Calculated properties

* InGaSb₂ (indium gallium antimonide) [P3m1]: PET-MAD-S 1.6 (machine-learned potential) volume 32 Å³/atom
* PtIrGeSi [Pmn21]: DFT (PBEsol) volume 15 Å³/atom
* t-hafnium oxide: DFT (PBE) volume 11 Å³/atom; vs lab value: HfO2 (P21/c): volume = 11.53 Å³/atom (diffraction)
* InScN2 [Pmmn]: DFT (PBE) volume 12 Å³/atom
* Ti₂Pt₂SiGe [P4̄m2]: r2SCAN meta-GGA volume 17 Å³/atom
* C14 Laves phase TiFe₂ [P6₃/mmc]: MACE-MPA-0 (machine-learned potential) volume 13 Å³/atom; vs lab value: volume = 12.89 Å³/atom (diffraction)
* BaPCl [Cc]: DFT (PBEsol) volume 29 Å³/atom
* TaHgS₂ (tantalum mercury sulfide) [R3̄m]: DFT (PBEsol) volume 21 Å³/atom
* MgZnF₄ (magnesium zinc fluoride) [Cmmm]: SevenNet-l3i5 (machine-learned potential) volume 12 Å³/atom
* ZrSnS₄ (zirconium tin sulfide) [P2/m]: PBE+D3(BJ) volume 22 Å³/atom
* CaH₂GeO₄ [I4̄2d]: DFT (PBEsol) volume 10 Å³/atom
* SnGe₇Se₅TeS₂ [Pm]: rev-vdW-DF2 volume 24 Å³/atom
* MgZn3Si4O12 [C2]: MACE-MPA-0 (machine-learned potential) volume 12 Å³/atom
* cesium lead bromide (CsPbBr₃) [I4/mcm]: DFT (PBE) volume 42 Å³/atom; vs lab value: CsPbBr3 (Pnma): volume = 39.83 Å³/atom (diffraction)
* WSeTe [P3̄m1]: rev-vdW-DF2 volume 23 Å³/atom
* HfTa₂Nb₂C₅ (hafnium tantalum niobium carbide) [Imm2]: DFT (PBE) volume 11 Å³/atom